PET-MAD-S 1.6 (machine-learned potential) predicts that In2GaAl2Sb5 in No. 8 (-1.5% biaxial strain in the (001) plane) has a mean atomic volume of 31.0 Å^3/atom.
GGA-PBEsol gives rock-salt manganese(II) oxide (remark: not the ground state; without LO-TO splitting) a highest Γ-point phonon frequency of 355 cm^-1. In experiments on it, the highest zone-centre phonon is 293.6 cm⁻¹ (rhombohedrally distorted rock salt, type-II antiferromagnetic, single crystal, 4.3 K, inelastic neutron scattering).
GGA-PBEsol gives MoCo9 in P-6m2 (-1.6% biaxial strain in the (0001) plane) a cell length a of 2.472 angstrom, a c of 20.21 angstrom, a density of 9.723 g/cc, a nearest-neighbor distance averaged over all atoms of 2.435 angstrom, a minimum first-shell distance around Co of 2.427 angstrom and a longest Co bond length in the first coordination shell of 2.638 angstrom.
rev-vdW-DF2 predicts that cubic potassium niobate has a mean atomic volume of 13.0 Å^3/atom. In the lab, KNbO3 (P4mm) shows a volume of 12.98 Å³/atom (diffraction).
r²SCAN+rVV10 predicts that MgAl2HfO6 in No. 123 (remark: doubtful) has a harmonic average of the effective mass of holes over crystal directions of 1.761 m_e.
r²SCAN gives Sr2HfTaO6 in No. 123 a mean atomic volume of 13.5 Å^3/atom.
GGA-PBE predicts that ScNbO4 (scandium niobate) in No. 115 has a harmonic average of the effective mass of holes over crystal directions of 1.388 m_e.
r²SCAN predicts that 2H-WSSe (-1% biaxial strain in the (0001) plane) has a conduction-band effective mass of 0.45 m_e.
SCAN predicts that Ba2FeTaO6 (barium iron tantalate) in No. 123 (-4.5% uniaxial strain along [110]) (remark: not the ground state) has a total magnetic moment per atom of 0.47 μB/atom.
GW (G0W0 from PBE) gives tetragonal perovskite lead titanate (+0.8% uniaxial strain along [001]) (remark: doubtful: the step to a band edge, which was taken from another method's bands, may not hold here) a calculated energy gap of 3.81 eV.
LDA predicts that ordered ZnSe0.25Te0.75 in No. 99 has a conduction-band effective mass of 0.25 m_e.
HSE predicts that CrSb2F12 in No. 2 has a largest atomic spin magnetic moment of 3.756 Bohr magnetons.
LDA predicts that InGaAl2P4 in No. 8 (-3% biaxial strain in the (001) plane) has a calculated energy gap of 1.02 eV.
r²SCAN predicts that forsterite (magnesium orthosilicate) has a longest Si bond length in the first coordination shell of 1.659 angstrom.
PBE+D3(BJ) predicts that In4TeSe2S in No. 156 (P3m1 order with 0% unlike pairs) has a cell length a of 4.070 angstrom, a c of 16.81 angstrom, a density of 5.349 g/cc and a nearest-neighbor distance averaged over all atoms of 2.680 angstrom.
r²SCAN gives tetragonal tungsten disilicide a density of states within about 0.2 eV of the Fermi energy of 0.068 states/eV per atom.
MACE-MPA-0 (machine-learned potential) predicts that CTe3Se in No. 8 (remark: doubtful: it includes the strain energy of another functional's geometry) has a heat of formation of 0.65 eV/atom.
B3LYP predicts that Sc2GaAlO6 in No. 8 has a calculated energy gap of 4.85 eV.
PBE+D3(BJ) predicts that Hf2I3Br3 in Pm has a heat of formation of -1.37 eV/atom.
rev-vdW-DF2 gives Ge2Mn2O5 in No. 164 a mean atomic volume of 11.7 Å^3/atom.
PBE+D3(BJ) predicts that In7GaTeSe7 in No. 156 has a cell length a of 4.040 angstrom, a c of 33.23 angstrom, a density of 5.492 g/cc, a nearest-neighbor distance averaged over all atoms of 2.663 angstrom, a minimum first-shell distance around Ga of 2.562 angstrom and a longest Ga bond length in the first coordination shell of 2.630 angstrom.
PBE+D3(BJ) gives an ultrathin sheet of In6Se5S a calculated Eg^dir of 1.622 eV.
GFN1-xTB (tight binding) predicts that NbWS4 in No. 8 has a density of states within about 0.2 eV of the Fermi energy of 0.733 states/eV per atom.
GGA-PBEsol predicts that wurtzite aluminum phosphide in No. 186 (-1% uniaxial strain along [1-100]) has a static εr of 10.6. As measured, unstrained AlP (F-43m) has a static permittivity of 9.8 (compilation).